According to hybrid DFT (HSE06), As2Te3 (space group C2/m) has a theoretical smallest direct gap of 0.788 eV. In the lab, it shows a band gap of 1.0 eV (monoclinic, 0 K).
According to HSEsol, the (001) surface of rutile HfO2 (space group P42/mnm) (8.1 Å film) has a theoretical smallest direct gap of 4.680 eV. In the lab, bulk HfO2 (phase not stated) shows a smallest direct gap of 5.9 eV.
According to PBE0@PBE, In<sub>3</sub>Se<sub>2</sub>S (space group Cm) has a theoretical smallest direct gap of 1.830 eV.
At the PBE0@PBE level, LuYLa<sub>2</sub>O<sub>6</sub> (space group Cm) shows a theoretical smallest direct gap of 6.713 eV.
According to DFT (r2SCAN), diboron trioxide (B<sub>2</sub>O<sub>3</sub>) (space group R-3c) has a theoretical smallest direct gap of 5.799 eV.
According to DFT (PBEsol), HfSi<sub>2</sub>C<sub>3</sub> (space group Cmc2<sub>1</sub>) (remark: doubtful: the gap is so narrow that the bands may be crossed or inverted) has a theoretical smallest direct gap of 0.028 eV.
At the hybrid DFT (HSE06) level, a (010)-oriented surface of SnGeSi (space group Cm) (4.2 Å film, hydrogen-capped) shows a theoretical smallest direct gap of 2.680 eV.
According to rev-vdW-DF2, a sheet of SnGeSeTe (space group Pm) (1 layer) has a theoretical smallest direct gap of 0.684 eV.
At the optB88-vdW level, a (110)-oriented surface of cadmium monoxide (CdO) (space group F-43m) (10.9 Å film) shows a theoretical smallest direct gap of 0.449 eV. Experiment gives bulk CdO (rock salt, Fm-3m) a smallest direct gap of 2.3 eV.
At the DFT (LDA) level, a two-dimensional (2D) nanosheet of portlandite CaH<sub>2</sub>O<sub>2</sub> (3 layers) shows a theoretical smallest direct gap of 3.978 eV.
At the rev-vdW-DF2 level, a two-dimensional (2D) nanosheet of diantimony trisulfide (Sb<sub>2</sub>S<sub>3</sub>) (space group P-3m1) (2 layers) shows a theoretical smallest direct gap of 0.568 eV. Experiment gives bulk Sb2S3 (Pnma) a smallest direct gap of 1.72 eV (single crystal, direct, optical absorption).
At the DFT (PBE) level, the (010) surface of Zn2SSe (space group Pmc21) (13.7 Å film) shows a theoretical smallest direct gap of 1.658 eV.
At the hybrid DFT (HSE06) level, HgZnSe2 (space group P3m1) shows a theoretical smallest direct gap of 0.761 eV.
At the HSE06@PBE level, a (0001)-oriented slab of carbon dioxide (CO<sub>2</sub>) (about 8 Å thick, with S for the outermost O) shows a theoretical smallest direct gap of 3.927 eV.
According to DFT (PBE), a (001)-oriented surface of BaSiN<sub>2</sub> (space group Cmce) (11.3 Å film) has a theoretical smallest direct gap of 2.024 eV. As measured, bulk BaSiN2 (Cmce) has an optical gap of 4.1 eV (roughly, at an unstated temperature).
According to HSE06@PBE, ordered W<sub>0.5</sub>Mo<sub>0.5</sub>S<sub>2</sub> (space group Cm) has a theoretical smallest direct gap of 2.128 eV. Measurements on W0.5Mo0.5S2 (alloy, P63/mmc) find a smallest direct gap of 1.92 eV (80 K, reflectance).